Computed values

- lutetium arsenate (LuAsO4) in I41/a, no. 88: DFT-LDA (remark: doubtful: it includes the strain energy of another functional's geometry) ΔHf -2.72 eV atom⁻¹
- I6SnSr2 in C2/m, no. 12: PET-OMat-S+D3(BJ) (machine-learned potential) volume per atom 43.4 A^3/atom
- L12 MnPd3: GGA-PBEsol volume per atom 14.3 A^3/atom; vs experimental value: MnPd3 (I4/mmm): volume 14.83 Å³/atom (diffraction)
- Ca3GaZn2 in P4/mmm, no. 123, -1% (100) biaxial strain: r²SCAN+SOC calculated band gap 0.00 eV
- HfTiZnIn in P4mm, +2.4% biaxial strain in the (001) plane: r²SCAN+SOC volume per atom 18.5 A^3/atom
- B2 RhAl in Pm-3m, -3% biaxial strain in the (110) plane: GGA-PBEsol average DOS within approximately ±0.2 eV of the Fermi level 0.306 states/eV per atom, average Fermi velocity 5.187 10⁵ m/s, energy difference ΔE with respect to the unstrained lattice 33.06 meV/atom, average of the two in-plane principal stresses (tension taken as positive) -14.40 GPa
- HfV2Rh9 in P-3m1: DFT-LDA (remark: doubtful: it includes the strain energy of another functional's geometry) ΔHf -0.49 eV atom⁻¹
- CdIn2GeSbAs3 in Cm: HSE06 hybrid DFT calculated band gap 0.28 eV
- HfPdRh2 in P4/mmm, no. 123: HSE06 hybrid DFT (remark: without LO-TO splitting) highest-frequency Γ mode without LO–TO splitting 223 cm⁻¹
- LaLuS2 in R3m, no. 160: GGA-PBEsol ρ0λ within the basal plane 28.75 10⁻¹⁶ Ω m², c-axis resistivity–mean free path product 49.11 10⁻¹⁶ Ω m², Poisson's ratio (Voigt–Reuss–Hill average) 0.258, polycrystalline longitudinal sound velocity 4.750 km s⁻¹, speed of sound (shear waves, polycrystal) 2.714 km s⁻¹, Debye temperature ΘD from the average sound velocity 321.6 K
- GeO7SiSnZr in P1, no. 1: GGA-PBEsol min. optical phonon freq. at Γ (imag. as negative) 66.04 cm⁻¹, orientationally averaged electronic relative permittivity εr,∞ 4.409, orientationally averaged refractive index in the long-wavelength limit 2.100
- Ag2CuSbTe4 in I-42m, no. 121, uniaxially strained by -1% along [100]: HSE06 hybrid DFT energy difference ΔE with respect to the unstrained lattice 0.265 meV/atom, σ_uniaxial (tensile > 0) -0.263 GPa